At the DFT-r2SCAN level, Li2HgGeS3Se (Cm) shows a volume of 22 Å³ per atom.
According to DFT-r2SCAN, LaRuSnSi (P21/m) has a density of states within about 0.2 eV of the Fermi level of 0.339 states/eV per atom, a shear modulus (Hill average) of 54.46 GPa, a Young's modulus (Hill average) of 139.7 GPa, a Poisson's ratio (Hill average) of 0.282, a longitudinal speed of sound in a polycrystal of 4.930 km/s and a transverse speed of sound in a polycrystal of 2.716 km/s.
According to DFT-r2SCAN, LaIr2Al2 (I4/mmm) has a bulk modulus of 119 GPa.
At the PET-MAD-S 1.6 (machine-learned potential) level, Mg6Pd8SbAs (P2/m) ((001) biaxial strain, ε = -0.5%) shows an energy relative to the unstrained cell of 0.517 meV/atom and a mean in-plane stress, positive in tension of -1.001 GPa.
At the BEEF-vdW level, Sr2CoZnO2S2 (P3m1) shows a largest spin moment on one atom of 2.372 μB and a median energy of the optical transitions of 5.385 eV.
According to DFT-r2SCAN, MoWIr4Cd2 (P4/mmm) has a density of states within about 0.2 eV of the Fermi level of 0.498 states/eV per atom.
At the DFT-PBEsol level, Mn3N2 (I4/mmm) shows a density of states within about 0.2 eV of the Fermi level of 0.708 states/eV per atom, a spin polarisation near the Fermi level of -32.50 % and a largest spin moment on one atom of 2.719 μB. When it is measured, the ordered moment is 3.4 μB (for Mn, 11 K, neutron powder diffraction).
At the DFT-r2SCAN level, Sr2NiO2Cl2 (I4/mmm) (collinear AFM, moments changing sign from one (110) plane to the next) shows a calculated band gap of 0.0 eV.